Calculations on CsInO2 (P63/mmc) (under 8 GPa pressure) with GW (G₀W₀@PBE) yield a computed direct gap Eg,dir of 3.793 eV.
Calculations on La3Tl (Pm-3m) (-1.2% biaxial strain in the (001) plane) with DFT-r2SCAN yield a computed energy gap of 0.00 eV. When unstrained La3Tl (L1_2, AuCu3 type, Pm-3m) is measured, the band gap is 0 eV (a metal, no gap).
Calculations on platinum (Fm-3m) with DFT (LDA) yield an atomic volume of 14.7 Å³/atom. Measurements on it find a volume of 15.09 Å³/atom (diffraction).
With PET-OMat-S (machine-learned potential), we obtain for Ta3Mo2CrN6 (C2/m) (remark: without LO-TO splitting) an ω_max(Γ) of 621 1/cm.
With DFT-PBE, we obtain for CdCu3S2Se2 (P3m1) a density of states within about 0.2 eV of the Fermi energy of 0.751 states/eV per atom.
With DFT-PBEsol, we obtain for Hf3Nb3CN5 (P4mm) a computed energy gap of 0.00 eV.
Calculations on NbPC (R-3m) with DFT-r2SCAN (remark: doubtful: it includes the strain energy of another functional's geometry) yield a ΔEf of 0.55 eV per atom.
Calculations on CuAl4 (Ccce) with MACE-MPA-0 (machine-learned potential) (remark: without LO-TO splitting) yield an ω_max(Γ) of 314 1/cm.
Calculations on GaBNSb (P-6m2) (lattice fixed to that of AlBNSb) with PBE+D3(BJ) (remark: without LO-TO splitting) yield an ω_max(Γ) of 937 1/cm.
Calculations on MnVAlO4 (Imma) with PBE+U yield an atomic volume of 10.9 Å³/atom.
With PBE+D3, we obtain for InGaAl2N4 (P3m1) (ε_biax = -1% in the (0001) plane) a computed energy gap of 1.11 eV.
Calculations on Pb3ZrSn2O9 (Pmm2) (-0.5% biaxial strain in the (001) plane) with DFT-r2SCAN yield a hole eff. mass (directional harmonic avg.) of 0.756 m_e, an E_strained − E_unstrained of 0.573 meV/atom and a mean in-plane stress σ∥ (positive = tensile) of -1.310 GPa.